Computed values

| crystal | space group | system | measured | functional | remark | result |
|---|---|---|---|---|---|---|
| TiLa2CaO6 | P21/c, #14 | -0.75% axial strain in the [010] direction | - | DFT (LDA) | - | energy relative to the unstrained cell 0.337 meV/atom; uniaxial stress, positive in tension -1.102 GPa |
| Fe4C | Pm-3m, #221 | - | - | PET-OMat-S (machine-learned potential) | - | bulk modulus 200 GPa |
| ordered TiSe0.5Te1.5 | P21/m, #11 | at the lattice parameters of Mo2SeTe3 | - | optB88-vdW | - | theoretical band gap 0.0 eV |
| V2Al3As3 | R32, #155 | ferromagnetic (10-11) planes stacked antiferromagnetically | - | DFT-PBEsol | - | density 5.556 g/cm³; mean distance to the nearest neighbour 2.534 Å |
| Cu2InAlO4 | P-3m1 | - | - | RPBE | doubtful | hole mass (harmonic mean over directions) 3.175 m_e |
| WMoS4 | R3m | +0.75% biaxial strain in the (0001) plane | - | DFT-r2SCAN | - | mean electron effective mass 0.65 electron masses |
| β-strontium disilicide | - | +1.2% axial strain in the [001] direction | unstrained SrSi2 (I41/amd): volume = 22.63 Å³/atom (diffraction) | DFT-PBEsol | - | volume 22 Å³ per atom |
| MgHfTa2O8 | C2 | - | - | DFT-PBE | doubtful | hole mass (harmonic mean over directions) 2.734 m_e |
| WZr3HfC5 | R3m, #160 | +3% [11-20] uniaxial strain, lateral dimensions fixed | - | vdW-DF-cx | - | density of states within about 0.2 eV of the Fermi level 0.230 states/eV per atom |
| GaInCuO4 | R3m, #160 | - | - | DFT-PBE | - | lattice constant a 3.426 Å; lattice constant c 24.84 Å; density 6.156 g/cm³; mean distance to the nearest neighbour 1.995 Å |
| Zn2Mg5O7 | Immm, #71 | - | - | vdW-DF-cx | - | volume 10 Å³ per atom |
| Ga2PAs | P3m1 | - | - | DFT-PBE | without LO-TO splitting | highest zone-center phonon frequency 336 cm⁻¹ |